DFT results

Co3Pd2RuSi3 [Amm2] by DFT-PBEsol => a-axis lattice constant 3.656 Å, b-axis lattice constant 10.02 Å, c 5.938 Å, calculated density 8.778 g/cm^3, mean distance to the closest neighbouring atom 2.308 Å, shortest Ru–X distance (X in the first shell) 2.381 Å
Al3Ta2C4 [P63/mmc], 2.5 GPa by DFT-r2SCAN => a-axis lattice constant 3.272 Å, c 21.40 Å, calculated density 8.219 g/cm^3, mean distance to the closest neighbouring atom 2.045 Å, shortest Ta–X distance (X in the first shell) 2.201 Å, maximum first-shell bond length around tantalum 2.436 Å
rhombohedral BaTiO3 [R3m], -1.2% biaxial strain in the (0001) plane by DFT-PBE => a-axis lattice constant 5.657 Å, c 7.088 Å, calculated density 5.914 g/cm^3, mean distance to the closest neighbouring atom 2.060 Å, shortest Ba–X distance (X in the first shell) 2.785 Å, maximum first-shell bond length around barium 2.962 Å; vs experimental value: unstrained BaTiO3 (P4mm): density 5.9 g/cm³ (single crystal, given as specific gravity); unstrained BaTiO3 (R3m): a = 5.654, c = 6.954 Å (diffraction)
Al2InSc2N5 [Immm], uniaxial strain ε = +3% along [100] by DFT-r2SCAN => a-axis lattice constant 3.187 Å, b-axis lattice constant 4.385 Å, c 15.41 Å, calculated density 5.069 g/cm^3, mean distance to the closest neighbouring atom 2.145 Å, shortest Sc–X distance (X in the first shell) 2.159 Å
MoTaS2Se2 [P-6m2], under biaxial strain of +1.5% in the (0001) plane by PBE+D3(BJ) => a-axis lattice constant 3.334 Å, c 12.29 Å, calculated density 7.001 g/cm^3, mean distance to the closest neighbouring atom 2.512 Å, shortest Mo–X distance (X in the first shell) 2.446 Å, maximum first-shell bond length around molybdenum 2.446 Å
ZrCl4 [P2/c], uniaxial strain ε = -2% along [100] by PBE+D3(BJ) => a-axis lattice constant 6.198 Å, b-axis lattice constant 7.462 Å, c 6.190 Å, calculated density 2.828 g/cm^3, mean distance to the closest neighbouring atom 2.394 Å, shortest Cl–X distance (X in the first shell) 2.325 Å; vs experimental value: ZrCl4 (P2/c): a = 6.361, b = 7.407, c = 6.256 Å (X-ray diffraction, on the paper's own axes); unstrained ZrCl4 (monoclinic, P2/c): density 2.803 g/cm³ (288 K)
Ni3FeB3 [Cc], under biaxial strain of -0.8% in the (001) plane by DFT-PBE => a-axis lattice constant 6.322 Å, b-axis lattice constant 4.876 Å, c 7.846 Å, calculated density 7.413 g/cm^3, mean distance to the closest neighbouring atom 1.982 Å, shortest Fe–X distance (X in the first shell) 2.041 Å
ReMoS2Se2 [P-6m2] by PBE+D3(BJ) => a-axis lattice constant 3.151 Å, c 12.52 Å, calculated density 7.778 g/cm^3, mean distance to the closest neighbouring atom 2.468 Å